We ran Boltzmann equation in the hybrid HSE06 on Cs2CdSnTe4 in I-42m (temperature: 300) and found that its average κL at 300 K (HSE06, BTE) is 0.60 W m-1 K-1, its lattice thermal conductivity along the least conductive direction at 300 K (BTE, HSE06) is 0.36 W m-1 K-1, its ratio of largest to smallest principal lattice thermal conductivity at 300 K from the phonon Boltzmann equation at the HSE06 level is 3.06, its mean relative phonon linewidth at 300 K (BTE, HSE06) is 3.74 % and its proportion of lattice thermal conductivity due to interband phonon tunnelling at 300 K (Boltzmann transport, HSE06) is 12.31 %.
When Ir2NbAl in P4/mmm is calculated with r2SCAN meta-GGA, the K0 is 266 GPa.
We ran r2SCAN meta-GGA on Sc3AsTe3 in I4132 and found that its magnetic moment is 0.0 Bohr magnetons per atom.
We ran r2SCAN+U on melilite-type Sr2MnGe2O7 and found that its maximum magnetic moment on an individual atom is 4.04 μB, its magnetic polarization J is 0.00 T and its energetic preference for ferromagnetism over the lowest-lying alternative ordering is -2 meV per magnetic atom. Experiment gives it an ordered moment of 3.99 μB (for Mn, 2.5 K, neutron powder diffraction).
We ran Boltzmann equation in r2SCAN on ScNbO4 in C2/m and found that its coherence fraction κC/(κP + κC) at 300 K from r2SCAN BTE calculations is 4.89 %, its ratio of maximum to minimum directional lattice thermal conductivity at 300 K from the Boltzmann transport equation with the r2SCAN functional is 2.05, its r2SCAN BTE phonon thermal conductivity κph in the direction of poorest heat conduction at 300 K is 6.68 W m-1 K-1, its mean relative phonon linewidth at 300 K (BTE, r2SCAN) is 2.10 % and its average κL (r2SCAN, 300 K) is 9.36 W m-1 K-1.
When Mg4VO5 in C2/m (temperature: 300, mass of: V, mass: 24.3) is calculated with Boltzmann equation in the hybrid HSE06, with V's mass set to 24.3, the HSE06-BTE average phonon linewidth normalized by frequency at 300 K with mass substitution on one element is 0.68 %, the coherence fraction κC/κL at 300 K (HSE06 phonon BTE, one element's mass changed) is 2.37 %, the four-phonon scattering fraction for heat-carrying phonons at 300 K (BTE, HSE06, one element's mass changed) is 8.5 % and the phonon mean free path at 50% cumulative lattice thermal conductivity at 300 K (BTE, HSE06, one element's mass changed) is 37.7 nm.
We ran r2SCAN meta-GGA on Ta5W2 in R-3m and found that its V/N is 17 Å³ per atom.
When NbWB3 in Cmcm is calculated with the Boltzmann equation for a metal (r2SCAN, scaled by Ziman's formula, with PBEsol's spin-orbit correction), the Ziman resistivity ρe-ph at T = 77 K (r²SCAN plus SOC correction, if any) is 2.62 micro-ohm cm.